Calculated properties

[r2SCAN+U+rVV10] CoC4O4·4H2O [C2/c, No. 15]: mean atomic volume = 9.1 A^3/atom; vs observed: volume 9.44 Å³/atom (298 K, diffraction)
[DFT-r2SCAN] LaIrC2 [Amm2, No. 38]: mean atomic volume = 15.2 A^3/atom
[DFT-r2SCAN] Mo2Ni5Pt5 [C2/m, No. 12]: mean atomic volume = 13.4 A^3/atom
[DFT-r2SCAN] KHg6 [Pnma, No. 62]: mean atomic volume = 28.7 A^3/atom
[r2SCAN+rVV10] Ba2MgZnBi4 [I-4m2, No. 119]: mean atomic volume = 32.7 A^3/atom
[r2SCAN+rVV10] Ba4PdAu [C2/c, No. 15]: mean atomic volume = 46.0 A^3/atom
[r2SCAN+rVV10] Cs4Ag6S5 [P31m, No. 157]: mean atomic volume = 32.4 A^3/atom
[DFT-r2SCAN] In7Ga3 [P-1, No. 2]: mean atomic volume = 24.6 A^3/atom
[r2SCAN+rVV10] C14H10O2N2Cl2 [P-1, No. 2]: mean atomic volume = 10.6 A^3/atom; vs observed: volume 10.95 Å³/atom (296 K, diffraction)
[DFT-r2SCAN] Ca3Pd2Au2 [C2/m, No. 12]: mean atomic volume = 22.2 A^3/atom
[DFT-r2SCAN] Zr2Ir4GaSi3 [P-4m2]: mean atomic volume = 16.0 A^3/atom
[DFT-r2SCAN] KBaAmWO6 [F-43m, No. 216]: mean atomic volume = 15.2 A^3/atom
[DFT-r2SCAN] RhPdGa [I4mm]: mean atomic volume = 14.1 A^3/atom
[DFT-r2SCAN] Nd3Ag4Sn4 [Immm, No. 71]: mean atomic volume = 24.3 A^3/atom
[r2SCAN+rVV10] Sr2MnGeSe5 [Cmc2_1, No. 36]: mean atomic volume = 25.8 A^3/atom
[DFT-r2SCAN] Sr2Rh3Pt [R-3m, No. 166]: mean atomic volume = 19.1 A^3/atom
[DFT-r2SCAN] Pt5Al3 [Cmmm, No. 65]: mean atomic volume = 14.6 A^3/atom
[DFT-r2SCAN] potassium germanide (KGe) [I4_1/acd, No. 142]: mean atomic volume = 31.3 A^3/atom; vs observed: KGe (P-43n): volume 32.65 Å³/atom (296 K, diffraction)
[DFT-r2SCAN] YPdAu [I4mm, No. 107]: mean atomic volume = 20.0 A^3/atom
[r2SCAN+U] CsRb5ZnFeO5 [Cm]: mean atomic volume = 22.7 A^3/atom
[r2SCAN+rVV10] Cs3PaNp2Se6 [C2/m]: mean atomic volume = 33.4 A^3/atom
[r2SCAN+rVV10] C30H26Co3O16 [P-1, No. 2]: mean atomic volume = 10.0 A^3/atom
[r2SCAN+U+rVV10] SrMnCl5 [C2/c, No. 15]: mean atomic volume = 26.6 A^3/atom
[DFT-r2SCAN] CsCl-type YIr: mean atomic volume = 19.9 A^3/atom; vs observed: volume 19.65 Å³/atom (diffraction)